Formula	Symmetry	System	Theory	Remark	Result	lab value
ordered Ga0.25Al0.75N	P-43m	-0.8% biaxial strain in the (001) plane	PET-OMat-S (machine-learned potential)	-	E_strained − E_unstrained 1.234 meV per atom; mean in-plane stress σ∥ (positive = tensile) -2.314 GPa	-
Ruddlesden–Popper Sr3Ti2O7	I4/mmm	-2% biaxial strain in the (001) plane	GGA-PBE	-	directionally averaged hole effective mass (harmonic mean) 1.401 mₑ; E_strained − E_unstrained 10.05 meV per atom; mean in-plane stress σ∥ (positive = tensile) -6.245 GPa	-
Cd1 Mg2 O3	Immm	+3% biaxial strain in the (001) plane	GGA-PBEsol	-	longest Cd bond length in the first coordination shell 2.330 angstrom; ε⊥ (normal to the (001) plane) -1.744 %	-
cubic SrF2	Fm-3m	-0.8% biaxial strain in the (110) plane	GGA-PBEsol	-	mean atomic volume 16 Å3/atom	unstrained SrF2 (Fm-3m): volume = 15.54 Å³/atom (diffraction)
Ge2 Nb1	I4/mmm	started as MoSi2 type	GGA-PBEsol	doubtful: it includes the strain energy of another functional's geometry	relative energy E_rel (reference: Fddd structure) 32.53 meV per atom	-
In1 O7 Sc1 Si2	C2	+3% uniaxial strain along [010], other dimensions held	GGA-PBE	-	E_strained − E_unstrained 6.840 meV per atom; longitudinal stress in uniaxial tension (+) or compression (−) 6.289 GPa	-
cubic PbTiO3	-	-	GGA-PBE	-	Hill-averaged Poisson ratio 0.276; longitudinal wave velocity of the polycrystalline aggregate 6.059 km s⁻¹; shear sound speed (polycrystalline) 3.372 km s⁻¹; Debye temperature ΘD from the average sound velocity 482.3 K	PbTiO3 (tetragonal perovskite, P4mm): Poisson's ratio = 0.2; PbTiO3 (P4mm): Debye temperature = 337 K (polycrystal, calorimetric, specific heat)
Cu1 Rh1	Pmma	+2.4% uniaxial strain along [010], other dimensions held	GGA-PBEsol	-	magnetic moment per atom 0.4 μB/atom	-
InAlO3	R32	-	SevenNet-0 (machine-learned potential)	without LO-TO splitting	highest phonon wavenumber at q = 0 (without LO–TO splitting) 639 cm⁻¹	-
Al2 Co1 Ru1	Fm-3m	-0.8% uniaxial strain along [111]	PET-OMat-S (machine-learned potential)	without LO-TO splitting	highest phonon wavenumber at q = 0 (without LO–TO splitting) 348 cm⁻¹	-
Ge2 S3 Sc2 Se2	P3m1	-0.5% biaxial strain in the (0001) plane	GGA-PBEsol	doubtful: it includes the strain energy of another functional's geometry	E_strained − E_unstrained -3.357 meV per atom	-
Ag1 Au1 Ni2	P2/m	-	revPBE	-	mean density of states in a window of roughly ±0.2 eV centred on EF 1.231 states/eV per atom; ⟨vF⟩ 2.566 10⁵ m/s; spin polarization P close to the Fermi level -68.72 %; largest local spin magnetic moment μ_spin 0.515 μB	-
Mn1 Pt1	P4/mmm	-	SCAN	doubtful: the run may have ended in a false, metastable or unconverged electronic or spin state	mean density of states in a window of roughly ±0.4 eV centred on EF 0.353 states/eV per atom; largest local spin magnetic moment μ_spin 3.995 μB	ordered moment = 4.3 μB (tetragonal, for Mn, 290 K)
InScN2	P3m1	+2% biaxial strain in the (0001) plane, other dimensions held	GGA-PBE	-	conduction-band effective mass 0.19 mₑ	-
In1 N10 Sc8 Y1	P-1	-	HSE06 hybrid DFT	-	calculated VBM–CBM gap 1.5 eV	-
Co4 Lu1 Sn2	P42/mnm	-	GGA-PBE	-	E_form -0.1 eV per atom	-